First-principles data

the barium strontium indium oxide BaSrIn2O6 [Fm-3m] was studied in SOGGA, where its cell volume per atom equals 14.5 A^3/atom.
Within r2SCAN+SOC, the potassium strontium tantalum oxide K2SrTa2O7 [I4/mmm] (at 12 GPa) is found to have a cell volume per atom of 13.2 A^3/atom. In the lab, K2SrTa2O7 (I4/mmm) at ambient pressure shows a volume of 14.42 Å³/atom (diffraction).
RbCdSbBr6 [P312] was studied in DFT-HSE06, where its calculated band gap equals 3.80 eV.
Within MS-B86bl, Co3RhSi8 [Pm-3m] is found to have a formation energy from the elements of -0.42 eV/atom.
cubic BaF2 [Fm-3m] was studied in DFT-PBEsol, where its cell volume per atom equals 19.2 A^3/atom. Experimentally, BaF2 (Fm-3m) has a volume of 19.86 Å³/atom (diffraction).
AlBNP [Pmc21] (+3% biaxial strain in the (100) plane) was studied in PET-OMat-S+D3(BJ) (machine-learned potential), where its directionally averaged lattice thermal conductivity κ_L at room temperature equals 59.12 W/(m K) and its κ_l,avg (300 K, no isotope scattering) equals 59.81 W/(m K).
RuB [P63/mmc] was studied in DFT-PBEsol, where its mean density of states in a window of roughly ±0.2 eV centred on E_F equals 0.778 states/eV per atom and its Fermi velocity averaged over the Fermi surface equals 3.823 10⁵ m/s.
the tin telluride SnTe2 [Fdd2] was studied in DFT-r2SCAN, where its cell volume per atom equals 44.2 A^3/atom.